Simulation summary

formula	space group	case	method	remark	result	experiment
Y$_{4}$Ag$_{3}$Zn intermetallic	P4/mmm	-1% (001) biaxial strain	GGA-PBEsol	-	mean density of states in a window of roughly ±0.2 eV centred on E$_{F}$ 0.733 states/eV per atom; strain energy 1.180 meV/atom; ⟨σ$_{∥}$⟩ (tension positive) -0.782 GPa	-
TlUF$_{6}$ (thallium uranium fluoride)	R$\bar{3}$	-	GGA-PBEsol	-	largest atomic spin magnetic moment 1.067 μ_B	-
RbTe	P-62m	at 1 GPa	HSE	-	average electron effective mass 0.22 mₑ	-
SnGe$_{3}$Se$_{3}$Te	Amm2	biaxially strained by +2% in the (100) plane, cell otherwise fixed	GGA-PBEsol	doubtful: the gap is so narrow that the bands may be crossed or inverted	computed band gap E$_{g}$ 0.06 eV	-
Pd$_{2}$NiSi$_{2}$ (palladium nickel silicide)	P3m1	-	PET-OMat-S (machine-learned potential)	without LO-TO splitting	highest-frequency Γ mode without LO–TO splitting 355 cm⁻¹	-
Pt$_{4}$CoCu$_{5}$ intermetallic	C2/m	-	EAM (force field)	-	wavenumber of the lowest-lying optical phonon at the Brillouin zone centre (negative if imaginary) 55.36 cm⁻¹	-
Fe$_{6}$AlGe (iron aluminum germanide)	P$\bar{6}$m2	FM spin arrangement	GGA-PBEsol	-	elastic stiffness constant C$_{13}$ 106.2 GPa; elastic stiffness constant C$_{33}$ 351.6 GPa; elastic stiffness constant C$_{44}$ 61.03 GPa; largest atomic spin magnetic moment 2.133 μ_B; Hill-averaged Poisson ratio 0.324; speed of sound (longitudinal, polycrystalline) 5.956 km s⁻¹	-
hexagonal lanthanum sesquioxide	P$\bar{3}$m1	-	PET-OMat-S (machine-learned potential)	-	volume per atom 16.6 Å³ per atom	La2O3 (Ia-3): volume 18.62 Å³/atom (diffraction)
C15 CaPd$_{2}$	-	-	GGA-PBEsol	-	wavenumber of the lowest-lying optical phonon at the Brillouin zone centre (negative if imaginary) 72.46 cm⁻¹	-
Mg$_{4}$As$_{2}$N	I4/mmm	-	GGA-PBEsol	-	bulk modulus K 78 GPa	-
Sr3V2O8	C2	-1.6% biaxial strain in the (001) plane	GGA-PBEsol	-	computed band gap E$_{g}$ 3.62 eV	unstrained Sr3V2O8 (R-3m): optical gap 3.75 eV (powder, diffuse reflectance edge)
C18H14O2S2	P-1	at 4 GPa	r2SCAN+rVV10	doubtful	harmonic mean of the directional hole effective masses 1.220 mₑ	-
Ba$_{4}$Au$_{2}$BiP (barium gold bismuth phosphide)	Pmmm	-	r²SCAN	-	volume per atom 33.3 Å³ per atom	-
GeSbTe$_{3}$	R3m	biaxially strained by +4.5% in the (0001) plane, cell otherwise fixed	r2SCAN+rVV10	doubtful	strain energy 34.43 meV/atom	-
FeCl$_{2}$F$_{6}$	R$\bar{3}$	under 4.5 GPa pressure	rev-vdW-DF2	-	mean density of states in a window of roughly ±0.2 eV centred on E$_{F}$ 0.527 states/eV per atom; spin polarisation of the electronic states near the Fermi level 94.13 %; largest atomic spin magnetic moment 2.170 μ_B	-
1T-HfSe2	P-3m1	-1.5% uniaxial strain along [0001]	HSE06+D3	-	average electron effective mass 0.47 mₑ	-
PrAuAl$_{3}$ intermetallic	I4mm	-	HSE	-	total magnetic moment per atom 0.41 μ_B/atom	-
In$_{3}$Al$_{2}$Sb$_{5}$ (indium aluminum antimonide)	C2/m	-	PET-MAD-S 1.6 (machine-learned potential)	-	volume per atom 26.2 Å³ per atom	-
MgCd2Sc6Ga3	C2/m	-	r2SCAN+SOC	-	mean density of states in a window of roughly ±0.4 eV centred on E$_{F}$ 0.651 states/eV per atom	-
In$_{3}$Ag$_{2}$Co$_{2}$Sb$_{3}$ (indium silver cobalt antimonide)	P3m1	under 4 GPa pressure	HSE	-	volume per atom 20.2 Å³ per atom	-
Ni$_{4}$Sn$_{3}$Sb (nickel tin antimonide)	Cm	-	LDA	-	mean density of states in a window of roughly ±0.4 eV centred on E$_{F}$ 0.489 states/eV per atom	-
K3Ni2ZnF9	P63/mmc	-	PBE+U	-	largest atomic spin magnetic moment 1.830 μ_B	-
BaSr$_{2}$MgTe$_{4}$ (barium strontium magnesium telluride)	Imma	-	CAM-B3LYP	-	computed band gap E$_{g}$ 4.63 eV	-
VSi (vanadium silicide)	P2$_{1}$3	-	MS2	doubtful: it includes the strain energy of another functional's geometry	ΔH$_{f}$ -0.37 eV per atom	-